formula	symmetry	method	V/N [Å³ per atom]	expt.
brannerite UTi2O6	-	r2SCAN+U	13	volume 12.45 Å³/atom (diffraction)
F6 Sn1 Th1	No. 3	r2SCAN	17	-
Br3 Se1 W1	No. 12	r2SCAN+rVV10	27	-
FeCr2O4	Fd-3m	PBE	11	volume 10.50 Å³/atom (diffraction)
Al1 Na1 S2	No. 96	r2SCAN	22	-
Ca1 Ga2 Mn2	No. 12	r2SCAN	19	-
Na1 O3 Os1	No. 52	r2SCAN	12	-
F6 Mo1 Na2 Si1	No. 225	r2SCAN+U	17	-
TcBr3	P63/mcm	r2SCAN+rVV10	28	TcBr3 (Pmmn): volume 26.39 Å³/atom (149 K, diffraction)
Fe1 K1 O4 Te1	No. 143	r2SCAN+rVV10	15	-
magnesium selenide	No. 212	r2SCAN+rVV10	43	-
B3 Be1 Co3 Ni1	No. 11	PBEsol	8	-
K6 P3 Tl1	No. 1	r2SCAN+rVV10	32	-
Ni5 O6	No. 12	r2SCAN+U	10	-
Fe1 H1 Mn8	No. 139	r2SCAN	13	-
Br3 I9 La4	No. 1	r2SCAN+rVV10	37	-
In3 Na3 Se4 Te2	No. 160	PBEsol	26	-
Pb2 Pd1 Tl5	No. 87	r2SCAN	28	-
cesium hexafluorozirconate	No. 164	r2SCAN	20	volume 19.81 Å³/atom (diffraction)
Al1 Ni6 Se2	No. 119	PBE	14	-
Hf1 Nb1 Si4	No. 38	r2SCAN	16	-
ScPd2Au	Pmmn	r2SCAN	16	-
Co1 K1 O3 Rb1	No. 11	r2SCAN+U	19	-
Li2 Lu1 Pd1	No. 216	r2SCAN	18	-
silicon diselenide	No. 72	r2SCAN	31	volume 28.28 Å³/atom (diffraction)
Ge2Sb2TeI5	P3m1	r2SCAN+rVV10	36	-
Hf1 O6 Ta2	No. 136	r2SCAN	12	-
tribarium tungstate	No. 225	r2SCAN	17	-
Al1 Os2 Zr1	No. 225	PBE	16	-
Au1 K1 Te1	No. 194	HSE06+D3	29	volume 30.36 Å³/atom (diffraction)
La2GaAlO6	P21/c	r2SCAN	11	-
Cs2AuIF8	Immm	r2SCAN	20	-